Simulation summary

Calculations on Hf2ZrSe6 (space group P-3m1) (+1.6% biaxial strain in the (0001) plane, other dimensions held) with PBE+D3(BJ) (remark: without LO-TO splitting) yield a top zone-centre optical mode of 252 cm-1.
With optB88-vdW, we obtain for GeSnO3 (space group Amm2) (remark: without LO-TO splitting) a top zone-centre optical mode of 671 cm-1.
With MACE-MPA-0 (machine-learned potential), we obtain for CaHfTa2O8 (space group P2) (remark: without LO-TO splitting) a top zone-centre optical mode of 813 cm-1.
Calculations on Al2ScInN4 (space group R3m) with PET-OMAD-S (machine-learned potential) (remark: without LO-TO splitting) yield a top zone-centre optical mode of 711 cm-1.
With PET-OMAD-S (machine-learned potential), we obtain for a 2D sheet of Ga2SeS (+1.5% biaxial strain in its plane) (remark: without LO-TO splitting) a top zone-centre optical mode of 323 cm-1.
Calculations on PdNiSi (space group F-43m) with DFT (LDA) (remark: without LO-TO splitting) yield a top zone-centre optical mode of 300 cm-1.
With DFT (r2SCAN), we obtain for ScIn2AlN4 (space group P3m1) (remark: without LO-TO splitting) a top zone-centre optical mode of 745 cm-1.
With DFT-PBEsol, we obtain for Pb2HfTiO6 (space group P4/mmm) (remark: without LO-TO splitting) a top zone-centre optical mode of 751 cm-1.
With EAM (force field), we obtain for CoNiAl3 (space group R3m) (remark: without LO-TO splitting) a top zone-centre optical mode of 356 cm-1.
With DFT-PBE, we obtain for RbKSn2O3 (space group R-3m) (+1% biaxial strain in the (0001) plane) (remark: without LO-TO splitting) a top zone-centre optical mode of 599 cm-1.
Calculations on theta-Al2O3 (space group C2/m) with r2SCAN+rVV10 (remark: without LO-TO splitting) yield a top zone-centre optical mode of 848 cm-1. When Al2O3 (corundum, R-3c) is measured, the highest zone-centre phonon is 751 cm⁻¹ (ceramic, Raman backscattering).
With GFN1-xTB (tight binding), we obtain for hcp Cu (space group P63/mmc) (remark: without LO-TO splitting) a top zone-centre optical mode of 149 cm-1.
With rVV10, we obtain for Sr2Bi2Te5 (space group P-3m1) (remark: without LO-TO splitting) a top zone-centre optical mode of 131 cm-1.
With MACE-MPA-0+D3(BJ) (machine-learned potential), we obtain for ZnSn3O4 (space group I4mm) (remark: without LO-TO splitting) a top zone-centre optical mode of 539 cm-1.
Calculations on Co3Ni3Cd2C2 (space group P4mm) with MACE-MPA-0 (machine-learned potential) (remark: without LO-TO splitting) yield a top zone-centre optical mode of 512 cm-1.
With DFT (r2SCAN), we obtain for fluorite-type CoSi2 (space group Fm-3m) (+1% uniaxial strain along [111], other dimensions held) (remark: without LO-TO splitting) a top zone-centre optical mode of 343 cm-1.
With DFT-PBE, we obtain for wurtzite BeSe (remark: without LO-TO splitting) a top zone-centre optical mode of 549 cm-1. In the lab, BeSe (F-43m) shows a highest zone-centre phonon of 501 cm⁻¹ (film, Raman scattering).
With MACE-MPA-0 (machine-learned potential), we obtain for Ba2BiSbO6 (space group R-3) (+1.6% biaxial strain in the (10-10) plane) (remark: without LO-TO splitting) a top zone-centre optical mode of 647 cm-1.
Calculations on CoAgCu3 (space group Imm2) with MACE-MPA-0 (machine-learned potential) (remark: without LO-TO splitting) yield a top zone-centre optical mode of 216 cm-1.
With DFT-PBEsol, we obtain for CsPbBr2I (space group P4/mmm) (+1.6% uniaxial strain along [110], other dimensions held) (remark: without LO-TO splitting) a top zone-centre optical mode of 80 cm-1.
With MACE-MPA-0 (machine-learned potential), we obtain for PtPdRu2Si4 (space group Pm) (remark: without LO-TO splitting) a top zone-centre optical mode of 375 cm-1.
With PET-OMat-S (machine-learned potential), we obtain for TaNbV2N4 (space group Pm) (remark: without LO-TO splitting) a top zone-centre optical mode of 708 cm-1.
Calculations on Cd2SSe (space group P-4m2) (-1% uniaxial strain along [100]) with PET-OMat-S (machine-learned potential) (remark: without LO-TO splitting) yield a top zone-centre optical mode of 238 cm-1.
Calculations on SrAgOF (space group P4/nmm) (at 2 GPa) with DFT-PBE (remark: without LO-TO splitting) yield a top zone-centre optical mode of 369 cm-1.
With DFT-PBE, we obtain for TaGe2 (space group I4/mmm) (remark: doubtful: differences from other cells or methods may come from unequal k-meshes, smearings or other settings; without LO-TO splitting) a top zone-centre optical mode of 221 cm-1.
With MACE-MPA-0 (machine-learned potential), we obtain for Ba2AsNbO6 (space group P4/mmm) (remark: without LO-TO splitting) a top zone-centre optical mode of 608 cm-1.
Calculations on CdSiP2 (space group P-4m2) (at 2 GPa) with MACE-MPA-0 (machine-learned potential) (remark: without LO-TO splitting) yield a top zone-centre optical mode of 426 cm-1.
Calculations on K3Sb (space group P63/mmc) with optB88-vdW (remark: without LO-TO splitting) yield a top zone-centre optical mode of 134 cm-1.
Calculations on Ag2TaNbO6 (space group R3) with MACE-MPA-0 (machine-learned potential) (remark: without LO-TO splitting) yield a top zone-centre optical mode of 868 cm-1.
With CHGNet 0.3.0 (machine-learned potential), we obtain for AlBNAs (space group R3m) (-0.75% biaxial strain in the (0001) plane) (remark: without LO-TO splitting) a top zone-centre optical mode of 624 cm-1.
With DFT-PBE, we obtain for alpha-quartz GeO2 (space group P3121) (remark: without LO-TO splitting) a top zone-centre optical mode of 882 cm-1. Experimentally, it has a highest zone-centre phonon of 960 cm⁻¹ (Raman).
With DFT-PBE, we obtain for K3Cl2Br (space group P-6m2) (remark: without LO-TO splitting) a top zone-centre optical mode of 180 cm-1.